Calculations on IrCo5Al2 [Amm2] with MACE-MPA-0 (machine-learned potential) yield a volume of 12.1 Å^3/atom. Calculations on chalcopyrite magnesium silicon phosphide (uniaxial [100] strain of +1%) with DFT-HSE06 yield an E_onset (α = 10 μm⁻¹) of 3.538 eV, a reflectivity at 589 nm of 23.94 %, a refractive index at 589 nm of 2.916, a k (589 nm) of 0.000, a refractive index at 193 nm of 2.255 and a k (193 nm) of 2.631. With DFT-PBEsol, we obtain for hexagonal lithium calcium silver phosphide LiCa2AgP2 [P-6m2] (remark: doubtful) a ⟨ε_∞⟩ of 11.77 and a static refractive index n(0) averaged over directions of 3.431. Calculations on triclinic ordered In0.5Ga0.5BSb2 [P1] with DFT-r2SCAN (remark: doubtful: the result may have an error that comes from the set-up or the analysis) yield a mean radius of the first coordination shell around the antimony site of 2.473 Å. With DFT-r2SCAN, we obtain for monoclinic barium lithium bismuth telluride BaLiBiTe3 [P21/m] a volume of 35.1 Å^3/atom. With r²SCAN+D3(BJ), we obtain for Sb2Se3S [Cm] a formation energy from the elements of -0.27 eV/atom. With DFT-PBEsol, we obtain for trigonal Mo2Ru3 intermetallic [P3m1] (under 12 GPa) a mean density of states in a window of roughly ±0.2 eV centred on E_F of 0.863 states/eV per atom. Calculations on monoclinic hafnium tin telluride HfSnTe4 [C2/m] with r²SCAN+D3(BJ) yield a volume of 32.5 Å^3/atom. Calculations on monoclinic AgCu2In5 intermetallic [Cm] (-0.8% biaxial strain parallel to (001)) with DFT-r2SCAN yield a lattice constant a of 9.320 Å, a unit cell dimension b of 3.137 Å, a unit cell dimension c of 11.49 Å, a crystal density of 8.170 g/cm³, a ⟨d_NN⟩ of 2.799 Å and a shortest Ag–neighbor distance in the first coordination shell of 2.797 Å. With TM, we obtain for cubic krypton (Kr) [Fm-3m] (under 4.5 GPa) an electron band mass of 0.38 m_0. Measurements on Kr (solid, Fm-3m) at ambient pressure find an electron mass of 0.5 m_e (from Wannier series of methyl iodide impurity, impurity absorption spectra). With revTPSS, we obtain for tetragonal potassium aluminum selenide KAlSe2 [I4/mcm] (-1.2% biaxial strain parallel to (001)) an electron band mass of 0.23 m_0. With PBEsol+DMFT, we obtain for tetragonal WFeNi6 intermetallic [P4/mmm] (under 10 GPa) a computed E_g of 0.00 eV. With DFT-PBEsol, we obtain for monoclinic rubidium silver thallium fluoride Rb2AgTlF6 [C2/m] (uniaxial [100] strain of -2%) a computed direct band gap of 0.412 eV. With DFT (LDA), we obtain for CdGa2HfO6 [P-6m2] a formation energy from the elements of -1.99 eV/atom. Calculations on hexagonal strontium gold arsenide SrAuAs [P-6m2] (+2.4% biaxial strain parallel to (0001)) with DFT-r2SCAN (remark: doubtful) yield an E_strained − E_unstrained of 15.95 meV per atom. Calculations on orthorhombic Cu2In4AsPSe4 [C222] with TASK yield an electron band mass of 0.06 m_0. Calculations on tetragonal Ba2Au5Sb2P [P-4m2] with DFT-r2SCAN yield a formation energy from the elements of -0.55 eV/atom. With DFT-PBEsol, we obtain for monoclinic indium tantalate (uniaxial [100] strain of -1%) a lattice constant a of 4.792 Å, a unit cell dimension b of 5.835 Å, a unit cell dimension c of 5.186 Å, a crystal density of 8.240 g/cm³, a ⟨d_NN⟩ of 1.967 Å and a shortest In–neighbor distance in the first coordination shell of 2.129 Å. Experimentally, InTaO4 (P2/c) has a = 4.832 Å (powder XRD, on the paper's own axes). Calculations on GaVS4 [Pnc2] with DFT (LDA) (remark: doubtful: it includes the strain energy of another functional's geometry) yield a formation energy from the elements of -0.69 eV/atom. Calculations on trigonal Co9AuSn2 intermetallic [P-3m1] with DFT-HSE06 yield a computed E_g of 0.00 eV. Calculations on Ti4CuAl5 [P4/mmm] with MS1 yield a mean density of states in a window of roughly ±0.2 eV centred on E_F of 0.638 states/eV per atom. With DFT-PBEsol, we obtain for tetragonal IrCu2Ni intermetallic [I4/mmm] (-0.8% biaxial strain parallel to (100)) a computed E_g of 0.00 eV. Calculations on rhombohedral Ti5Al2C2N [R-3m] with DFT-r2SCAN yield a volume of 12.9 Å^3/atom. Calculations on hexagonal CuAg6Bi2 intermetallic [P-62m] (at the lattice parameters of CuAg6Sb2) with SG4 (remark: doubtful: the k-mesh, or the interpolation on it, may be too coarse) yield a mean density of states in a window of roughly ±0.2 eV centred on E_F of 0.296 states/eV per atom.